DFT results

Within DFT-PBEsol, Cu2SnS3 (dicopper tin trisulfide) (space group Imm2) (at 3 GPa) (remark: without LO-TO splitting) is found to have a top zone-centre optical mode of 358 1/cm.
Within DFT-r2SCAN, Ca4AuGa (space group P4/mmm) is found to have a c-axis resistivity–mean free path product of 19.25 10⁻¹⁶ Ω m².
Within DFT-PBEsol, Ta4W (space group I4/m) is found to have a lowest zone-center optical phonon frequency (negative if imaginary) of 123.4 1/cm.
Within DFT-r2SCAN, MgPd2Al (space group Fm-3m) is found to have a density of 7.411 g cm⁻³, an average nearest-neighbor distance ⟨d_NN⟩ of 2.679 Å, a lattice constant a of 6.186 Å and a ⟨d⟩ from the Al site to its 8 NNs of 2.679 Å.
Cs2AuAs (space group Cmcm) (-1.5% biaxial strain in the (001) plane) was studied in DFT (LDA) (remark: doubtful: it relaxed to a cell whose proportions differ from the given one's by over 8%), where its calculated band gap equals 0.58 eV.
Within r2SCAN+D3(BJ)-ATM, Cs2LiInCl6 (space group P-3m1) is found to have a formation enthalpy of -2.03 eV per atom.
In2ZnZrN4 (space group Pm) was studied in MACE-MPA-0 (machine-learned potential), where its volume per atom equals 15.2 Å³ per atom.
Within DFT-HSE06, KRbS (space group P42/mmc) is found to have a calculated smallest direct gap of 3.066 eV.
Within DFT-PBEsol, BiSbSiO5 (space group Cm) is found to have a G_H of 46.88 GPa, a Young's modulus (Voigt–Reuss–Hill average) of 115.6 GPa, an ω_max(Γ) of the simulation cell of 1022 1/cm, a mixing enthalpy with respect to Cmc21 Bi2SiO5 and Cmc21 Sb2SiO5 of 2.072 meV atom⁻¹, a Poisson's ratio ν_H in the Hill approximation of 0.233 and a longitudinal wave velocity of the polycrystalline aggregate of 4.491 km/s.
NaAg2ScCl6 (space group R-3) was studied in r2SCAN+D3(BJ)-ATM, where its volume per atom equals 23.5 Å³ per atom.
Within MACE-MPA-0 (machine-learned potential), Sr2ScO3H (space group I4mm) is found to have a lowest zone-center optical phonon frequency (negative if imaginary) of 47.35 1/cm.
As measured, YPd2Sn (Fm-3m) at ambient pressure has a volume of 18.96 Å³/atom (diffraction). Within SOGGA, Heusler YPd2Sn (at 2.5 GPa) is found to have a volume per atom of 18.2 Å³ per atom.